Computed values

crystal; symmetry; case; theory; remark; result; lab value
Cd2 P4 Si1 Sn1; I-4; absolute temperature 300 K; r2SCAN; -; "κ_lat (a axis) 13 W m⁻¹ K⁻¹; LTC along the b-axis 13 W m⁻¹ K⁻¹; lattice thermal conductivity along [001] 11 W m⁻¹ K⁻¹"; -
double perovskite NaLa2RuO6; -; absolute temperature 600 K; r2SCAN; -; "phonon thermal conductivity (κph) 1.7 W m⁻¹ K⁻¹; kL (no isotope scattering) 1.7 W m⁻¹ K⁻¹; lattice thermal conductivity κL for 100 nm grains 1.4 W m⁻¹ K⁻¹; lattice thermal diffusivity 0.57 mm²/s; constant-volume heat capacity 2.93 MJ/(m³ K); heat-capacity-weighted mean anharmonic linewidth relative to frequency (%) 6.6"; -
O2 Te1; C2/c; absolute temperature 600 K; r2SCAN+rVV10; -; "phonon thermal conductivity (κph) 3.1 W m⁻¹ K⁻¹; kL (no isotope scattering) 3.1 W m⁻¹ K⁻¹; lattice thermal conductivity κL for 100 nm grains 2.5 W m⁻¹ K⁻¹; lattice thermal diffusivity 1.2 mm²/s; constant-volume heat capacity 2.50 MJ/(m³ K); heat-capacity-weighted mean anharmonic linewidth relative to frequency (%) 4.5"; -
Ca3MnO4; C2/m; at 300 K; r2SCAN+U; -; "phonon thermal conductivity (κph) 5.4 W m⁻¹ K⁻¹; kL (no isotope scattering) 5.4 W m⁻¹ K⁻¹; lattice thermal conductivity κL for 100 nm grains 4.1 W m⁻¹ K⁻¹; lattice thermal diffusivity 2.0 mm²/s; constant-volume heat capacity 2.68 MJ/(m³ K); heat-capacity-weighted mean anharmonic linewidth relative to frequency (%) 4.3"; -
As1 Cr1 Se3; Pnma; absolute temperature 600 K; r2SCAN+rVV10; -; "κ_lat (a axis) 0.78 W m⁻¹ K⁻¹; LTC along the b-axis 3.3 W m⁻¹ K⁻¹; lattice thermal conductivity along [001] 0.48 W m⁻¹ K⁻¹"; -
Ca3MnN3; Cmcm; at 300 K; r2SCAN; -; "phonon thermal conductivity (κph) 7.6 W m⁻¹ K⁻¹; kL (no isotope scattering) 7.7 W m⁻¹ K⁻¹; lattice thermal conductivity κL for 100 nm grains 5.2 W m⁻¹ K⁻¹; lattice thermal diffusivity 3.5 mm²/s; constant-volume heat capacity 2.20 MJ/(m³ K); heat-capacity-weighted mean anharmonic linewidth relative to frequency (%) 1.5"; -
Co4Nb2O9; P-3c1; at 300 K; r2SCAN+U; -; "κ_lat (a axis) 4.5 W m⁻¹ K⁻¹; LTC along the b-axis 4.5 W m⁻¹ K⁻¹; lattice thermal conductivity along [001] 4.4 W m⁻¹ K⁻¹"; -
Ca3 Na2 O10 Si3; C2/c; absolute temperature 600 K; r2SCAN; -; "phonon thermal conductivity (κph) 2.5 W m⁻¹ K⁻¹; kL (no isotope scattering) 2.5 W m⁻¹ K⁻¹; lattice thermal conductivity κL for 100 nm grains 2.1 W m⁻¹ K⁻¹; lattice thermal diffusivity 0.87 mm²/s; constant-volume heat capacity 2.83 MJ/(m³ K); heat-capacity-weighted mean anharmonic linewidth relative to frequency (%) 4.4"; -
Ca1 Mg2 Mn1 S4; I4/mmm; absolute temperature 300 K; r2SCAN; -; "phonon thermal conductivity (κph) 3.2 W m⁻¹ K⁻¹; kL (no isotope scattering) 3.3 W m⁻¹ K⁻¹; lattice thermal conductivity κL for 100 nm grains 2.5 W m⁻¹ K⁻¹; lattice thermal diffusivity 1.6 mm²/s; constant-volume heat capacity 2.00 MJ/(m³ K); heat-capacity-weighted mean anharmonic linewidth relative to frequency (%) 5.1"; -
Sc2 Te1; Pnma; absolute temperature 300 K; r2SCAN; "metallic, and in good metals electrons carry most of the heat; the lattice part leaves out scattering by electrons, so may be too high"; "phonon thermal conductivity (κph) 2.1 W m⁻¹ K⁻¹; kL (no isotope scattering) 2.2 W m⁻¹ K⁻¹; lattice thermal conductivity κL for 100 nm grains 1.5 W m⁻¹ K⁻¹; lattice thermal diffusivity 1.3 mm²/s; constant-volume heat capacity 1.66 MJ/(m³ K); heat-capacity-weighted mean anharmonic linewidth relative to frequency (%) 1.4"; -
rhombohedral InSe; -; absolute temperature 600 K; r2SCAN+rVV10; -; "κ_lat (a axis) 4.9 W m⁻¹ K⁻¹; LTC along the b-axis 4.9 W m⁻¹ K⁻¹; lattice thermal conductivity along [001] 0.75 W m⁻¹ K⁻¹"; -
LaAu2O4; C2/c; at 300 K; r2SCAN; -; "phonon thermal conductivity (κph) 7.9 W m⁻¹ K⁻¹; kL (no isotope scattering) 7.9 W m⁻¹ K⁻¹; lattice thermal conductivity κL for 100 nm grains 5.0 W m⁻¹ K⁻¹; lattice thermal diffusivity 3.2 mm²/s; constant-volume heat capacity 2.45 MJ/(m³ K); heat-capacity-weighted mean anharmonic linewidth relative to frequency (%) 2.0"; -
Ca1 O4 Sc2; Pnma; absolute temperature 600 K; r2SCAN; -; "κ_lat (a axis) 2.7 W m⁻¹ K⁻¹; LTC along the b-axis 5.6 W m⁻¹ K⁻¹; lattice thermal conductivity along [001] 2.8 W m⁻¹ K⁻¹"; -
O2 Ta1; I4_1/a; absolute temperature 300 K; r2SCAN; -; "κ_lat (a axis) 5.4 W m⁻¹ K⁻¹; LTC along the b-axis 5.4 W m⁻¹ K⁻¹; lattice thermal conductivity along [001] 6.9 W m⁻¹ K⁻¹"; -
hexagonal LaCl3; P63/m; at 600 K; r2SCAN+rVV10; -; "phonon thermal conductivity (κph) 1.4 W m⁻¹ K⁻¹; kL (no isotope scattering) 1.4 W m⁻¹ K⁻¹; lattice thermal conductivity κL for 100 nm grains 1.2 W m⁻¹ K⁻¹; lattice thermal diffusivity 0.90 mm²/s; constant-volume heat capacity 1.55 MJ/(m³ K); heat-capacity-weighted mean anharmonic linewidth relative to frequency (%) 4.7"; -
Cu2 O5 Sr3; Immm; absolute temperature 300 K; r2SCAN; -; "κ_lat (a axis) 6.1 W m⁻¹ K⁻¹; LTC along the b-axis 9.2 W m⁻¹ K⁻¹; lattice thermal conductivity along [001] 6.7 W m⁻¹ K⁻¹"; -
Ga2 Ni1 Se4; P-3m1; absolute temperature 300 K; r2SCAN+rVV10; -; "κ_lat (a axis) 14 W m⁻¹ K⁻¹; LTC along the b-axis 14 W m⁻¹ K⁻¹; lattice thermal conductivity along [001] 1.6 W m⁻¹ K⁻¹"; -
β-FeB; -; absolute temperature 300 K; r2SCAN; "metallic, and in good metals electrons carry most of the heat; the lattice part leaves out scattering by electrons, so may be too high"; "phonon thermal conductivity (κph) 40 W m⁻¹ K⁻¹; kL (no isotope scattering) 41 W m⁻¹ K⁻¹; lattice thermal conductivity κL for 100 nm grains 22 W m⁻¹ K⁻¹; lattice thermal diffusivity 11 mm²/s; constant-volume heat capacity 3.67 MJ/(m³ K); heat-capacity-weighted mean anharmonic linewidth relative to frequency (%) 0.68"; thermal conductivity 12 W/(m K) (293 K)
B2 Cr1 O6 Y1; R-3; absolute temperature 600 K; r2SCAN+U; -; "κ_lat (a axis) 6.4 W m⁻¹ K⁻¹; LTC along the b-axis 6.4 W m⁻¹ K⁻¹; lattice thermal conductivity along [001] 5.1 W m⁻¹ K⁻¹"; -
In2 S1 Se3 Zn1; P1; absolute temperature 300 K; r2SCAN+rVV10; -; "κ_lat (a axis) 5.0 W m⁻¹ K⁻¹; LTC along the b-axis 5.1 W m⁻¹ K⁻¹; lattice thermal conductivity along [001] 5.6 W m⁻¹ K⁻¹"; -
hexagonal Ge2Sb2Te5; P-3m1; at 300 K; r2SCAN+rVV10; -; "κ_lat (a axis) 1.9 W m⁻¹ K⁻¹; LTC along the b-axis 1.9 W m⁻¹ K⁻¹; lattice thermal conductivity along [001] 0.64 W m⁻¹ K⁻¹"; Ge2Sb2Te5 (P-3m1): thermal conductivity 0.45 W/(m K) (film, 300 K, less the electrons' part, total conductivity less the Wiedemann-Franz electronic part)
Heusler Ru2TiSn; Fm-3m; at 600 K; r2SCAN; -; "phonon thermal conductivity (κph) 10 W m⁻¹ K⁻¹; kL (no isotope scattering) 11 W m⁻¹ K⁻¹; lattice thermal conductivity κL for 100 nm grains 7.9 W m⁻¹ K⁻¹; lattice thermal diffusivity 3.8 mm²/s; constant-volume heat capacity 2.66 MJ/(m³ K); heat-capacity-weighted mean anharmonic linewidth relative to frequency (%) 0.63"; -
foordite (SnNb2O6); -; absolute temperature 300 K; r2SCAN; -; "κ_lat (a axis) 2.2 W m⁻¹ K⁻¹; LTC along the b-axis 2.1 W m⁻¹ K⁻¹; lattice thermal conductivity along [001] 2.8 W m⁻¹ K⁻¹"; -
CsGdS2; R-3m; at 300 K; r2SCAN+rVV10; -; "phonon thermal conductivity (κph) 3.8 W m⁻¹ K⁻¹; kL (no isotope scattering) 3.9 W m⁻¹ K⁻¹; lattice thermal conductivity κL for 100 nm grains 2.7 W m⁻¹ K⁻¹; lattice thermal diffusivity 2.8 mm²/s; constant-volume heat capacity 1.34 MJ/(m³ K); heat-capacity-weighted mean anharmonic linewidth relative to frequency (%) 1.6"; -